Computed values

r2SCAN run on scheelite-type CaMoO4 finished: volume = 13.0 Å³ per atom; vs observed: volume = 12.99 Å³/atom (298 K, diffraction)
PBEsol run on In6GaP7 in R3m, #160 finished: volume = 24.6 Å³ per atom